Calculations on CsRbCa2AsSb in P4mm with LDA (remark: doubtful: it includes the strain energy of another functional's geometry) yield an energy of mixing from Cs2Ca2AsSb and Rb2Ca2AsSb in the P4mm structure of 2.952 meV/atom.
With r2SCAN, we obtain for SnPt$_{3}$Ge$_{2}$ (tin platinum germanide) in P6/mmm, No. 191 a volume of 18.9 Å³/atom.
Calculations on Cs3AuI2 in I4/mmm with mBEEF yield a volume of 58.4 Å³/atom.
With HSE06, we obtain for Cs$_{2}$Sr$_{2}$PBi in P4mm, No. 99 a computed band gap of 1.52 eV.
With revTPSS, we obtain for PtNiO4 in C2/m a computed smallest direct gap of 0.392 eV.
Calculations on IrAl2 in Immm with HSE06 yield an energy of formation of -0.92 eV/atom.
With HSE06+BSE, we obtain for MgTa$_{2}$O$_{6}$ (magnesium tantalum oxide) in Amm2, No. 38 a binding energy of the lowest direct exciton of 2.115 eV, an energy of the lowest bright exciton of 3.373 eV and a refractive index at 589 nm with excitons of 1.790. Measurements on MgTa2O6 (P42/mnm) find a refractive index of 2.18 (along c, direct focusing in a polarizing microscope).
With r2SCAN, we obtain for Mo$_{3}$Ru$_{5}$ intermetallic in P$\bar{6}$m2, No. 187 a phonon-limited resistivity at 300 K of 22.6 μΩ cm.
With PET-OMAD-S+D3(BJ) (machine-learned potential), we obtain for BaCaZnBi$_{2}$ intermetallic in Cmc2$_{1}$, No. 36 a bulk modulus of 39 GPa.
Calculations on ordered Sn$_{0.5}$Ge$_{0.5}$O in P4mm, No. 99 with r2SCAN+rVV10 yield a lowest optical phonon at the zone centre (negative if imaginary) of 57.06 cm⁻¹.
With GFN1-xTB (tight binding), we obtain for ordered W$_{0.5}$Mo$_{0.5}$S$_{1.75}$Se$_{0.25}$ in P3m1, No. 156 (ε$_{biax}$ = +1.5% in the (0001) plane) (remark: doubtful: it relaxed to a cell whose proportions differ from the given one's by over 8%) a computed band gap of 0.34 eV.
Calculations on RhNiP in P4/nmm with vdW-DF3-opt1 yield a volume of 11.9 Å³/atom.
With PET-OMAD-S+D3(BJ) (machine-learned potential), we obtain for N in P6$_{3}$/mmc, No. 194 (remark: doubtful: it relaxed to a cell whose proportions differ from the given one's by over 8%; without LO-TO splitting) a top optical phonon of 2392 cm-1. As measured, N2 (Pa-3) has a highest zone-centre phonon of 2328 cm⁻¹ (Raman).
With r2SCAN, we obtain for ZrPdSn intermetallic in P6$_{3}$/mmc, No. 194 a density of states within about 0.2 eV of the Fermi level of 0.679 states/eV per atom and an energy relative to the F-43m structure of 167.9 meV/atom.
With SevenNet-l3i5 (machine-learned potential), we obtain for Cr$_{2}$InB$_{2}$ (chromium indium boride) in Cmmm, No. 65 an energy of formation of -0.27 eV/atom.
Calculations on BaCa$_{2}$P$_{2}$ (barium calcium phosphide) in P$\bar{3}$m1, No. 164 (ε_[11$\bar{2}$0] = +3%, uniaxial) with r2SCAN yield a lattice constant a of 4.769 Å, a lattice constant c of 7.784 Å, a density of 2.970 g/cm³, a mean distance to the nearest neighbour of 2.973 Å, a shortest distance from Ba to its first shell of neighbours of 3.372 Å and a longest distance from Ba to its first shell of neighbours of 3.467 Å.